Simulation summary

crystal	symmetry	system	theory	remark	result	observed
vanadium nickel silicide V6NiSi	Pm-3, no. 200	periodic 1/1 multilayer	PBE	doubtful	N(E) within ~0.4 eV of EF 1.293 states/eV per atom; spin polarization around the Fermi energy 5.24 %	-
ordered AlTe0.5Se0.5	-	atomically thin sheet, 180°-twisted bilayer with Se in the hollow position	PBE+D3(BJ)	doubtful	IP 5.08 eV	-
cesium potassium tin phosphide CsKSn2P2	P3m1, no. 156	periodic 2/2 multilayer	PET-OMAD-S (machine-learned potential)	-	average volume per atom 30.6 Å³ per atom	-
ordered NbAs0.5P0.5	Cm, no. 8	-	PBE	-	mean bond length at the Nb site for 6-fold coordination 2.591 Å	-
molybdenum telluride MoTe2	-	atomically thin sheet, parallel bilayer, Te-on-Te stacking	PBEsol	-	calculated smallest valence-to-conduction band gap at the same k-point 1.078 eV	-
CrPI	-	atomically thin sheet, bilayer, one layer rotated by 180°, P directly above Cr	rSCAN	doubtful	workfunction 4.77 eV	-
tin lead phosphide SnPbP2	P2/m, no. 10	periodic 1/1 multilayer	MACE-MPA-0 (machine-learned potential)	-	average volume per atom 27.0 Å³ per atom	-
Hf2SiGeO8	Cmmm	2 + 2 superlattice	PBEsol	-	mean bond length at the Ge site for 6-fold coordination 1.935 Å	-
D019 GaTi3	-	-	PBEsol	-	average volume per atom 15.7 Å³ per atom	volume 16.54 Å³/atom (diffraction)
Cs2AgBi	Cmcm	-	PET-MAD-S 1.6 (machine-learned potential)	-	formation energy from the elements -0.43 eV atom⁻¹	-
PbSnSTe	Pm, no. 6	periodic 1/1 multilayer	PBE	-	average volume per atom 32.5 Å³ per atom	-
magnesium cadmium arsenide Mg2CdAs2	P-4m2, no. 115	-	MACE-MPA-0 (machine-learned potential)	-	average volume per atom 22.2 Å³ per atom	-
cubic perovskite CdCsBr3	Pm-3m, no. 221	-	r2SCAN	-	ρ 4.724 g cm⁻³; nearest-neighbor distance averaged over all atoms 3.002 Å; cell parameter a 5.545 Å; mean bond length at the Cd site for 6-fold coordination 2.773 Å	a = 5.33 Å (diffraction); CdCsBr3 (hexagonal, P63/mmc): density 4.77 g/cm³
Co-Pt-Cu compound CoPtCu2	P4mm, no. 99	-	PET-OMat-S (machine-learned potential)	-	polycrystalline shear modulus in the Voigt-Reuss-Hill approximation 74.07 GPa; Young's modulus (Voigt–Reuss–Hill average) 194.1 GPa; elastic stiffness constant C11 290.9 GPa; elastic stiffness constant C12 98.31 GPa; elastic stiffness constant C13 144.6 GPa; elastic stiffness constant C33 193.6 GPa	-
HgZnMn6CN	P4mm, no. 99	periodic 1/1 multilayer	LDA	-	calculated energy band gap 0.00 eV	-
tungsten telluride WTe2	-	atomically thin sheet, bilayer, one layer rotated by 180°, Te directly above W	rev-vdW-DF2	doubtful	bilayer E_bind per unit area 0.378 J/m^2	-
SnTiSe2S2	P3m1, no. 156	periodic 2/2 multilayer	SevenNet-l3i5+D3(BJ) (machine-learned potential)	-	bulk modulus 40 GPa	-
tin sulfide SnS2	-	atomically thin sheet, bilayer, one layer rotated by 180°, S directly above S	r2SCAN+D3(BJ)	-	IP 7.08 eV	-
B1 ZrN	-	-	LDA	-	formation energy from the elements -2.19 eV atom⁻¹	formation enthalpy -87 kcal/mol, or -1.89 eV/atom (298 K)
tantalum sulfide TaS2	-	atomically thin sheet	MACE-MPA-0 (machine-learned potential)	doubtful: it includes the strain energy of another functional's geometry	formation energy from the elements -1.05 eV atom⁻¹	-
VSe2	P-3m1	-	PBE+D3(BJ)	not the ground state	calculated energy band gap 0.00 eV	-
ordered PtS0.5Te0.5	-	atomically thin sheet, bilayer, one layer rotated by 180°, S directly above Te	LDA	-	N(E) within ~0.2 eV of EF 0.467 states/eV per atom	-
Ba2F2IBr	P21/m	2 + 2 superlattice	PET-MAD-S 1.6 (machine-learned potential)	-	average volume per atom 27.4 Å³ per atom	-
WGaB	Cmcm	-	PET-MAD-S 1.6 (machine-learned potential)	-	bulk modulus 231 GPa	-
Pb2SeS	P4/mmm	3 + 3 superlattice	PBE	-	average volume per atom 28.5 Å³ per atom	-
SnHfSrBaO6	R-3m, no. 166	periodic 2/2 multilayer	r2SCAN	-	average volume per atom 14.0 Å³ per atom	-
WMoN2	P63/mmc	-	PBE	-	average volume per atom 10.2 Å³ per atom	-
LiSbS2	P4/mmm, no. 123	-	r2SCAN	-	formation energy from the elements -0.72 eV atom⁻¹	-
Ga2In2Sb3As	Cm, no. 8	periodic 1/1 multilayer	PBE	-	average volume per atom 31.5 Å³ per atom	-
ordered InP0.5As0.5	P-4m2, no. 115	-	PBEsol+D3	-	average volume per atom 26.6 Å³ per atom	-
ordered InSe0.5S0.5	-	atomically thin sheet, parallel-stacked bilayer, S on top of Se	BLYP+D3(BJ)	doubtful	EA 4.30 eV	-
Mg3Sb2As2P2	Cmm2, no. 35	periodic 1/1 multilayer	rVV10	-	average volume per atom 27.8 Å³ per atom	-